According to r2SCAN, GaN: GaN with 4 H added, structure e535f4 has an energy relative to the starting structure of -1.88 eV.
According to HSE06, Li5TiN3 (C2/m) has a calculated minimum direct band gap of 2.74 eV.
At the r2SCAN level, Ni3Zn2Ge2 (R-3m) shows a ρ_calc of 8.20 g cm⁻³, a ΔE vs. competing phases of 36 meV atom⁻¹, a cohesive energy of 3.73 eV atom⁻¹ and an electronic DOS g(EF) of 0.45 per eV per atom.
According to r2SCAN, RbVB2O6 (Pmn21) has a ΔEf of -2.53 eV atom⁻¹.
At the PBE level, Cu2Sb (P4/nmm) shows a ΔEf of 0.02 eV atom⁻¹. As measured, it has a formation enthalpy of -11.7 kJ/mol, or -0.0404 eV/atom (298 K).
At the r2SCAN level, K3MgH5 (P4/mmm) shows a total magnetic moment per atom of 0.00 μB per atom.
At the r2SCAN level, ZnP2H4 (I-42d) shows a total magnetic moment per atom of 0.00 μB per atom.
According to PBE, CsRuAs (001) (P4/nmm) has a specific surface energy of 0.05 J m⁻².
At the HSE06 level, zircon-type ThGeO4 shows a calculated minimum direct band gap of 5.94 eV.
At the r2SCAN+rVV10 level, GaSbO4 (100) (Cmmm) shows a specific surface energy of 0.86 J m⁻².
At the RPBE level, ScRu4B4 (I41/acd) (compare: mixture) shows a V0 (RPBE) of 11.49 A^3/atom and a RPBE enthalpy of formation ΔHf at 0 K of -0.462 eV atom⁻¹.
At the r2SCAN level, L21 MgNi2Sb shows a total magnetic moment per atom of 0.00 μB per atom.
At the HSE06+D3 level, BN (P63/mmc) shows a cell volume per atom of 9.5 A^3/atom. In the lab, it shows a volume of 9.04 Å³/atom (diffraction).
According to VASP (PBEsol), MoS2 (dopant: Nb, doping density: 10^20.32/cm³, growth: 1100 °C at anion share 0.85) has a log₁₀ of the valence-band hole concentration in cm⁻³ of 20.32 and a dopant supersaturation of -0.482 eV.
According to r2SCAN+rVV10, La2In (10-10) (P63/mmc) has a specific surface energy of 0.99 J m⁻².
According to r2SCAN+rVV10, WO2Cl2 (Cc) has a ΔEf of -1.81 eV atom⁻¹. When WO2Cl2 (phase not stated) is measured, the formation enthalpy is -780 kJ/mol (298 K).